DFT results

r2SCANh predicts that Mo12 O48 Sn1 Zn11 (space group C2) has a mean atomic volume of 10.9 Å^3/atom.

r2SCAN predicts that As1 Hg1 Li1 O4 (space group Pnma) has a mean atomic volume of 13.0 Å^3/atom.

r2SCAN gives Ni1 Pm2 (space group C2/m) a mean atomic volume of 26.0 Å^3/atom.

r2SCAN+rVV10 gives In31 Pd1 Se16 Sn16 (space group P2) a mean atomic volume of 32.1 Å^3/atom.

r2SCAN predicts that Co2 Ge2 Sr1 (space group I4/mmm) has a mean atomic volume of 17.9 Å^3/atom.

Experiment gives Ni3 Sb1 (Pmmn) a volume of 13.02 Å³/atom (diffraction). r2SCAN predicts that Ni3 Sb1 (space group Pm-3m) has a mean atomic volume of 12.6 Å^3/atom.

r2SCAN gives B3 Ir5 Sc2 (space group P4/mbm) (spin polarization neglected) a mean atomic volume of 12.4 Å^3/atom.

r2SCANh gives N16 Sn1 Ti7 Zn8 (space group P1) a mean atomic volume of 12.1 Å^3/atom.